First-principles data

Task: estimate the r2SCAN result for B2 AuZn ((001) biaxial strain, ε = -3.6%) (remark: without LO-TO splitting).
Answer: ω_max(Γ) 149 cm⁻¹

Task: estimate the PBEsol result for Gd1 Ir3 (No. 166).
Answer: magnetic moment 1.73 μB/atom

Task: estimate the LDA result for ordered Cd0.75Zn0.25Te (No. 6) (remark: doubtful: it includes the strain energy of another functional's geometry).
Answer: E_f -0.33 eV/atom

Q: What does PBE give for YInN2 (P4/nmm) (-0.8% uniaxial strain along [110])?
A: The cell volume per atom is 13.9 Å^3/atom.

Task: estimate the PBE result for ordered Ge0.5Si0.5O2 (No. 88) (keeping the SnSiO4 lattice).
Answer: computed Eg (direct) 1.162 eV

Q: What does LDA give for Sn1 Te2 Zn1 (No. 140) (remark: doubtful: it includes the strain energy of another functional's geometry)?
A: The E_f is 0.12 eV/atom.

Q: What does r2SCAN give for CaF2 (calcium fluoride) (No. 136)?
A: The E_f is -4.17 eV/atom.
As measured, CaF2 (fluorite, Fm-3m) has a formation enthalpy of -1228 kJ/mol (298.15 K).

Task: estimate the PBEsol result for As1 In1 Pd5 (No. 123).
Answer: lattice constant a 3.990 Å, c lattice constant 6.971 Å, D_calc 10.80 g/cm3, avg. NN distance rNN 2.582 Å, shortest center-to-vertex distance in the Pd coordination polyhedron 2.486 Å and maximum first-shell Pd–neighbour separation r_max 2.827 Å
When it is measured, a = 3.986, c = 6.981 Å (powder XRD).

Task: estimate the PBEsol result for calcite-type AlBO3 (R-3c) (+3% biaxial strain in the (0001) plane).
Answer: cell volume per atom 8.3 Å^3/atom
When unstrained AlBO3 (R-3c) is measured, the volume is 7.91 Å³/atom (diffraction).

Q: What does rSCAN give for hexagonal diamond silicon?
A: The computed electronic band gap is 0.61 eV.
When it is measured, the band gap is 1.2 eV (4-layer polytype, optical transmission).

Q: What does optB88-vdW give for TaN (P63/mmc)?
A: The DOS near EF (about ±0.2 eV) is 0.264 states/eV per atom and the average vF is 4.727 10⁵ m/s.

Task: estimate the PBEsol result for Ni2Cu3 (R-3m) (+3% uniaxial strain along [0001]) (remark: doubtful).
Answer: largest local spin magnetic moment μ_spin 0.000 μ_B

Task: estimate the PBE+D3 result for Au1 Cd1 Sn2 (No. 164) (remark: doubtful: it includes the strain energy of another functional's geometry).
Answer: E_f -0.08 eV/atom

Task: estimate the PET-OMat-S (machine-learned potential) result for HgTe (mercury telluride) (No. 154).
Answer: cell volume per atom 33.8 Å^3/atom
Experiment gives HgTe (F-43m) a volume of 33.85 Å³/atom (diffraction).

Q: What does HSE06@PBE give for CdAlInTe4 (I-4) (at 2 GPa)?
A: The computed Eg (direct) is 1.732 eV.

Q: What does PBE+D3(BJ) give for ordered Sn0.5Si0.5O2 (No. 3)?
A: The cell volume per atom is 13.8 Å^3/atom.

Task: estimate the PBEsol result for CuAu-ordered copper indium diselenide ((001) biaxial strain, ε = -2%) (remark: without LO-TO splitting).
Answer: ω_max(Γ) 215 cm⁻¹
In the lab, unstrained CuInSe2 (I-42d) shows a highest zone-centre phonon of 212 cm⁻¹ (unpolarised far-infrared reflectivity).

Q: What does PBEsol give for B1 scandium phosphide?
A: The lattice constant a is 5.254 Å, the D_calc is 3.478 g/cm3 and the avg. NN distance rNN is 2.627 Å.
When ScP (Fm-3m) is measured, a = 5.312 Å (NaCl type) and the density is 3.28 g/cm³ (X-ray).

Q: What does rev-vdW-DF2 give for MgSn3O4 (P4mm) (at 1.5 GPa)?
A: The lattice constant a is 3.857 Å, the c lattice constant is 9.055 Å, the D_calc is 5.480 g/cm3, the avg. NN distance rNN is 2.140 Å, the shortest center-to-vertex distance in the O coordination polyhedron is 1.980 Å and the maximum first-shell O–neighbour separation r_max is 2.266 Å.

Q: What does PBEsol give for C1 Ge2 Sn3 (No. 156)?
A: The G_VRH is 33.15 GPa, the VRH-averaged elastic modulus E is 84.83 GPa, the elastic stiffness c11 is 106.2 GPa, the elastic stiffness c12 is 43.03 GPa, the elastic stiffness c13 is 35.79 GPa and the elastic stiffness c33 is 137.3 GPa.

Task: estimate the rev-vdW-DF2 result for HfSiC2 (P3m1) (remark: doubtful: it includes the strain energy of another functional's geometry).
Answer: E_f -0.18 eV/atom

Task: estimate the PBEsol result for Rb2S (rubidium sulfide) (No. 194) (keeping the K2S lattice) (remark: without LO-TO splitting).
Answer: ω_max(Γ) 226 cm⁻¹

Task: estimate the PBEsol result for ordered In0.5Al0.5P (No. 115) ((001) biaxial strain, ε = +1%).
Answer: total (electronic + ionic) dielectric constant 12.3

Q: What does PBE give for Mn2ZrTiO6 (R3) (+1.5% biaxial strain in the (0001) plane, other dimensions held)?
A: The largest local spin magnetic moment μ_spin is 4.727 μ_B.